Simulation summary

Compound, Space group, System, Theory, Remark, Result, lab value
PbSnNCl, R3m, -, PET-MAD-S 1.6 (machine-learned potential), without LO-TO splitting, ω_max(Γ) 401 cm-1, -
VMn3P4O16, Pm, -, r2SCAN meta-GGA, -, net spin moment 0.6 Bohr magnetons per atom, -
spinel FeCr2S4, -, external pressure of 2 GPa, r2SCAN meta-GGA, -, net spin moment 0.3 Bohr magnetons per atom, "FeCr2S4 (spinel, Fd-3m) at ambient pressure: saturation moment per atom = 0.214 μB"
SrSc2SnO6, R32, -, r2SCAN meta-GGA, -, electron effective mass m* 0.45 m_e, -
face-centered cubic Ti, -, -, EAM (force field), -, cell volume per atom 18 Å³ per atom, Ti (P63/mmc): volume = 17.64 Å³/atom (diffraction)
dolomite-type SrB2SnO6, R-3, -, MACE-MPA-0 (machine-learned potential), -, formation energy -2.6 eV/atom, -
PdTe2, P-3m1, -, DFT (PBEsol), -, lattice constant a 4.035 Å; c-axis length 5.087 Å; crystallographic density Dx 8.370 g/cm^3; average nearest-neighbor distance ⟨dNN⟩ 2.697 Å; shortest Pd–neighbor distance in the first coordination shell 2.697 Å; maximum distance from Pd to its first-shell neighbors 2.697 Å, "a = 4.03, c = 5.12 Å, density = 8.33 g/cm³ (Cd(OH)2 (C6) type, single crystal, pycnometry)"
ordered Sn0.25Ge0.25Si0.5O2, P3, (0001) in-plane biaxial strain of +1.6%, r2SCAN meta-GGA, -, electron effective mass m* 0.65 m_e, -
HfSiC2, R3m, -, r2SCAN meta-GGA, doubtful, harmonic average of the effective mass of holes over crystal directions 1.094 m_e, -
ordered Mg0.5Zn0.5Te, P3m1, (0001) in-plane biaxial strain of +1.2%, PBE+D3, -, "harmonic average of the effective mass of holes over crystal directions 0.310 m_e; E_strain 2.063 meV/atom; average in-plane normal stress (+ tensile, − compressive) 0.913 GPa", -
BSb, F-43m, -, DFT (PBEsol), -, Hill shear modulus 84.83 GPa; isotropic Young's modulus in the Voigt–Reuss–Hill (VRH) scheme 198.0 GPa; elastic modulus C11 185.1 GPa; elastic modulus C12 55.98 GPa; elastic modulus C44 101.8 GPa, -
KPt2S3, R-3m, -, DFT (PBEsol), -, wavenumber of the lowest-lying optical phonon at the Brillouin zone centre (negative if imaginary) 50.21 cm-1, -
ZrSnS2Se2, -, "nanosheet, in-plane strain: +2%, biaxial", DFT (PBEsol), -, E_vac − E_VBM 6.3 eV, -
Hf2ZrSnO8, R3m, -, r2SCAN meta-GGA, -, crystallographic density Dx 8.852 g/cm^3; average nearest-neighbor distance ⟨dNN⟩ 2.188 Å; lattice constant a 3.563 Å; c-axis length 35.56 Å; mean Sn-site bond distance (CN = 8) 2.197 Å, -
Li2TaAsO6, R3, (0001) in-plane biaxial strain of +2.4%, HSE06@PBE, -, calculated bandgap 4.2 eV, -
PbGe7, P3m1, [1-100] axis strained uniaxially by +1.2%, DFT (PBE), doubtful, E_strain 0.977 meV/atom, -
ZnB2CSi, Pmn2_1, [100] axis strained uniaxially by +2.4%, DFT (PBE), -, mean density of states in a window of roughly ±0.2 eV centred on EF 0.109 states/eV per atom, -
ordered Hf0.5Ti0.5Si, P2_1/m, -, SevenNet-l3i5 (machine-learned potential), -, cell volume per atom 16 Å³ per atom, -
TaZrSe3Te, P3m1, -, rev-vdW-DF2, -, mean density of states in a window of roughly ±0.2 eV centred on EF 0.617 states/eV per atom, -
ordered W0.5Mo0.5SeTe, P2_1/m, [100] axis strained uniaxially by +0.75%, PBE+D3(BJ), -, mean density of states in a window of roughly ±0.4 eV centred on EF 0.328 states/eV per atom; E_strain 0.572 meV/atom; stress along the uniaxial loading direction (positive for tension) 1.067 GPa, -
CdHgAsCl, P3m1, -, PBE+D3(BJ), -, cell volume per atom 30 Å³ per atom, -
cubic YSn3, -, -, DFT (PBEsol), -, cell volume per atom 25 Å³ per atom, -
CrMnTe2, Pnnm, (001) in-plane biaxial strain of +1.5%, DFT-LDA, -, lattice constant a 5.990 Å; b lattice parameter 6.771 Å; c-axis length 3.801 Å; crystallographic density Dx 7.801 g/cm^3; average nearest-neighbor distance ⟨dNN⟩ 2.675 Å; shortest Te–neighbor distance in the first coordination shell 2.673 Å, -
PX-phase PbTiO3, -, -, PBE+U, -, "calculated direct gap Eg,dir 2.505 eV", -